* InAlP2 (P-4m2), -1% uniaxial strain along [001]: GFN1-xTB (tight binding) volume per atom 23.7 Å³/atom
* Bi2CS (#8): SevenNet-l3i5 (machine-learned potential) (remark: doubtful: this method may have relaxed the cell to another structure than the given one) volume per atom 21.2 Å³/atom
* Ti2Si3C5 (#156), at 2 gigapascals: GLLB-SC (remark: doubtful) orientationally averaged effective hole mass (harmonic average) 0.876 m0
* LiMg2Pt (Fm-3m), -0.5% biaxial strain in the (001) plane: PBE average DOS within approximately ±0.2 eV of the Fermi level 0.372 states/eV per atom, mean Fermi speed 8.125 10⁵ m/s, strain energy 0.161 meV/atom, ⟨σ_∥⟩ (tension positive) -0.348 GPa
* InAgTe2 (#160): PBE volume per atom 35.2 Å³/atom [measured: InAgTe2 (I-42d): volume = 33.02 Å³/atom (diffraction)]
* HgMg5O6 (#12): r²SCAN (remark: doubtful: it includes the strain energy of another functional's geometry) ΔH_f -2.46 eV/atom
* rutile TiO2, uniaxial ε_[100] = +2%, ε_⊥ = 0: PBEsol strain energy 3.152 meV/atom, applied uniaxial stress (σ > 0 for tension) 5.382 GPa
* HfSe2, sheet, +1.6% biaxial strain in its plane: PBEsol calculated E_g (direct) 1.442 eV